Al5Ni2Nb(100) slab (No. 139), film 3.9 angstroms in thickness by hybrid DFT (HSE06) → electron work function 4.45 eV
Ba8Pd3Cu (R-3m) by BLYP → DOS near E_F (about ±0.4 eV) 0.584 states/eV per atom
Ag5Au(110) slab (No. 123), film 8.2 angstroms in thickness by r²SCAN+SOC (remark: doubtful) → DOS near E_F (about ±0.2 eV) 0.307 states/eV per atom
Ga2ZnCuLa (No. 119) by BEEF-vdW → DOS near E_F (about ±0.2 eV) 0.418 states/eV per atom
Y5Ru2Au (Fmmm), neutral Y-on-Ru antisite (site 2 of 2), 32-atom cell by hybrid DFT (HSE06) → DOS near E_F (about ±0.4 eV) 0.735 states/eV per atom
Mg15Si (No. 187), neutral nitrogen in an interstitial position, 48-atom simulation cell by DFT (r2SCAN) → DOS near E_F (about ±0.4 eV) 0.364 states/eV per atom
BiCaO2I(100) slab (No. 107), film 8.0 angstroms in thickness by HISS+SOC → calculated minimum direct energy gap 2.968 eV
SnNiCuAg(10-10) slab (No. 166), film 6.3 angstroms in thickness by DFT (LDA) (remark: doubtful: it includes the strain energy of another functional's geometry) → surface energy per unit area 1.70 J m⁻²
SnZnF6(10-10) slab (No. 148), film 7.6 angstroms in thickness by WC → electron affinity (EA) 6.24 eV
Mo2Se3Te, sheet by DFT-PBEsol (remark: doubtful) → valence band maximum below the vacuum level 5.43 eV
Ti3HfC2N2 (No. 99), molybdenum-for-titanium substitution (site 1 of 3), 1 in every 12 substituted by rev-vdW-DF2 (remark: doubtful: it includes the strain energy of another functional's geometry) → substitution energy 2.88 eV
SrTe(10-10) slab (No. 194), film 15.9 angstroms in thickness by DFT (r2SCAN) → calculated E_g 2.23 eV [measured: bulk SrTe (Fm-3m): smallest direct gap = 3.6 eV (optical spectroscopy)]
Cs3Cl2Br(10-10) slab (No. 164), film 8.6 angstroms in thickness by DFT-PBEsol → electron affinity (EA) 1.63 eV
CaH2PbO2Br2 (No. 8), nitrogen-for-oxygen substitution (3-fold site), 1 in every 8 substituted by PBE0 → calculated ε(lowest unoccupied) − ε(highest occupied) 2.837 eV, net spin magnetization integrated over the cell 1 μ_B
ZnSr4 (No. 87) by DFT-PBEsol → volume per atom 41.8 A^3/atom
Y4ScAs5 (I4/m), Hf substituting for Sc, 1 in 4 by DFT (r2SCAN) → substitution energy 0.68 eV